First-principles data

optB86b-vdW gives S₂W (space group P6₃/mmc) a V/N of 18 Å³/atom. Experimentally, it has a volume of 17.68 Å³/atom (diffraction).

WC predicts that AgS4Br (space group I41/a) has a formation energy of 0.2 eV per atom.